DFT results

Calculations on ZrO2 (P42/nmc) with HSE06@PBE yield a theoretical E_gap of 6.1 eV. Measurements on it find a band gap of 5.8 eV (tetragonal). Calculations on a Se atom occupying a S lattice site (SeS) in cubic ZrOS (1 of 8 replaced) with LAK yield a theoretical widest band gap in the vicinity of the Fermi level of 2.945 eV and a theoretical E_LUMO − E_HOMO of 2.945 eV. Calculations on the (10-10) surface of Ge3Si (P63mc) (7.0 Å film, hydrogen-capped) with HSE06@PBE yield an electron affinity of 3.3 eV. Calculations on the (100) facet of monoclinic MgSr2B2O6 (C2/m) (12.0 Å thick film) with HSE06@PBE yield a theoretical direct band gap of 4.817 eV. When bulk MgSr2B2O6 (C2/m) is measured, the optical gap is 7.21 eV (single crystal, UV cut-off edge in transmission). With LDA, we obtain for the (11-20) facet of hexagonal Na6SbBi (P-6m2) (5.4 Å thick film) an electron affinity of 2.7 eV. Calculations on trigonal NiPdSi (P31m) with LDA yield a length of lattice vector a of 6.031 Å and a c lattice constant of 3.425 Å. Calculations on a Pb atom occupying a Ga lattice site (PbGa) in tetragonal Al2GaInN4 (P-42m) (1 of 4 replaced) with r²SCAN yield a substitution energy of 3.9 eV. With LDA, we obtain for the (001) facet of TiO2(B) (12.4 Å thick film) a theoretical E_gap of 2.6 eV. As measured, TiO2 (TiO2 (B), C2/m) has a band gap of 3.0 eV (n-type). Calculations on rhombohedral Ti2FeCuO6 (R3) with r²SCAN yield a highest spin moment of any atom of 3.832 Bohr magnetons. With PBEsol, we obtain for a neutral Hf vacancy in Hf2TaC3 (P-3m1) (24-atom cell) an average nearest-neighbor outward relaxation at the defect site of 0.066 Å and a max. displacement of host atoms of 0.072 Å. With PBE, we obtain for the (11-20) surface of Cd3Hg2S3Se2 (R3m) (8.6 Å film) an electron affinity of 4.6 eV. With LDA, we obtain for the (010) facet of monoclinic PbSO3 (P21/m) (5.4 Å thick film) an electron affinity of 2.9 eV. With PBE, we obtain for the (010) facet of monoclinic ZnCd2MgTe4 (Cm) (4.6 Å thick film) an ionization potential of 5.5 eV. With r2SCAN+rVV10, we obtain for a Zn atom occupying an Al lattice site (ZnAl) in monoclinic AlGaB4N6 (Cm) (1 of 6 replaced) (remark: doubtful: it includes the strain energy of another functional's geometry) a substitution energy of 4.4 eV. Calculations on monoclinic NbVO5 (C2/m) with r²SCAN (remark: doubtful) yield a hole effective mass (harmonic mean over directions) of 4.239 mₑ. With LDA, we obtain for the (111) facet of cubic SnCs2Cl6 (Fm-3m) (11.5 Å thick film) an average nearest-neighbor distance ⟨d_NN⟩ of 2.666 Å, a separation of the film's two opposite outermost atomic planes of 8.590 Å and a minimum nearest-neighbour distance of 2.423 Å.